DFT results

crystal, space group, case, functional, remark, maximum zone-center phonon frequency (no LO-TO splitting) [cm⁻¹], experimental value
CaLaAsS, #160, -, r²SCAN+D3(BJ), without LO-TO splitting, 223, -
ordered K0.5Rb0.5O, #44, -, PBEsol, without LO-TO splitting, 845, -
anti-ReO3 Cu3N, -, ε_biax = +1.5% in the (001) plane, PET-OMat-S (machine-learned potential), without LO-TO splitting, 665, "Cu3N (cubic anti-ReO3, Pm-3m): highest zone-centre phonon 629.1 cm⁻¹ (film, FTIR reflectivity and transmissivity)"
ZrCuSn, #187, -, PBEsol, without LO-TO splitting, 224, -